DFT results

crystal; space group; case; method; remark; calculated band gap [eV]; observed
Al5P3As2; Imm2; -; HSEsol; -; 2.1; -
SeS5; C2; -; HSE06@PBE; -; 2.3; -
(100) RbCuTe surface; P4/nmm; 4.7 Å thick; PBE; -; 0.5; -
(11-20) Ga2NAs surface; R3m; 7.2 Å thick; PBE; doubtful: the cell isn't fully relaxed; 0.7; -
Mg4Sn3SiN8; R3m; -; HSE06; -; 0.9; -
ilmenite-type lithium tantalate; R-3; -; AM05; -; 4.5; LiTaO3 (R3c): band gap 4.7 eV
4H-tin(IV) sulfide; -; -; r2SCAN+rVV10; -; 1.4; band gap 2.22 eV (4-layer polytype, optical absorption)
α-cesium hydrogen difluoride; I4/mcm; -; r2SCAN; -; 7.4; -
(110) B2 HfRu surface; -; 9.1 Å thick; r2SCAN; -; 0.0; -
Ga (gallium); -; (0001)-oriented slab, approximately 12 Å thick; PBEsol; -; 0.0; -
HfO2 (hafnia); -; (101)-oriented slab, about 9 Å thick, with sulfur in place of the outermost oxygen; HSE06@PBE; -; 3.6; -
NaBiCl4 (sodium tetrachlorobismuthate); -; two-dimensional structure; HSE06@PBE; -; 3.8; -
(11-20) wurtzite cadmium telluride surface; P6_3mc; 11.5 Å thick; HSE06@PBE; -; 2.2; CdTe (P63mc): band gap 1.47 eV (film, UV-Vis absorption)
Au3Cu; Pm-3m; (111) surface, 11.5 Å film; PBE; -; 0.0; bulk Au3Cu (ordered L1_2, Pm-3m): band gap 0 eV (metallic, no gap)
(001) rocksalt barium selenide surface; Fm-3m; 13.1 Å thick; HSE06+D3(BJ); -; 2.7; bulk BaSe (Fm-3m): band gap 3.6 eV
(10-10) NbTa2O6 surface; P-3m1; 9.4 Å thick; PBE; -; 0.0; -
(110) ordered In0.5Ga0.5Se surface; P4/mmm; 11.3 Å thick; PBEsol; -; 0.0; -
SnCN2H5Br3; Amm2; -; HSE06@PBE; -; 1.1; -
ZrCoH3 (zirconium cobalt hydride); Cmcm; (010) surface plane, 10.3 Å thick; PBEsol; -; 0.0; -
HfZrO4; P21/m; -; HSE06; -; 5.9; -
6R-lead(II) iodide; -; two-dimensional structure, 3 layers thick; HSE06@PBE; -; 3.0; PbI2 (P63mc): optical gap 2.58 eV (nanostructure, 3 layers, 3 nm, 4 K, exciton photoluminescence peak wavelength)
Mg3SeTe2; P6_3mc; -; PBE; -; 1.9; -
(010) Mg3Zn3SSe5 surface; Cm; 6.2 Å thick; HSE06@PBE; -; 3.3; -
(010) GeSi5 surface; Imm2; H-terminated 17.4 Å slab; GLLB-SC; -; 1.4; -
TeSe; C2; -; GLLB-SC; -; 0.8; Se0.5Te0.5 (alloy, P3121): optical gap 0.75 eV (approximate, nominal composition, optical absorption)
ordered Hf0.5Ti0.5O2; -; (100)-oriented slab, thickness: approx. 12 Å, indexing: ordered cell, substitution: Se for outermost O; r2SCAN; -; 1.5; -
(010) InGaS3 surface; Cm; 7.7 Å thick; r2SCAN; -; 2.3; bulk InGaS3 (P61): band gap 2.73 eV (imaging spectroscopic ellipsometry)
(110) Co3Al4 surface; C2/m; 10.9 Å thick; WC; -; 0.0; -
Zn3SeTe2; P3m1; (11-20) surface, 8.5 Å film; HSE06@PBE; -; 2.6; -
zincblende gallium(III) phosphide; F-43m; -; MS2; -; 2.0; band gap 2.26 eV (cubic, 300 K)
(010) monoclinic gallium sesquisulfide surface; -; 12.8 Å thick; HSE06@PBE; -; 2.8; bulk Ga2S3 (Cc): band gap 3.2 eV
Al3GaN4; P-43m; -; PBEsol; -; 3.3; Al3GaN4 (alloy, P63mc): band gap 5.2 eV (film, doped, 295 K, photoluminescence)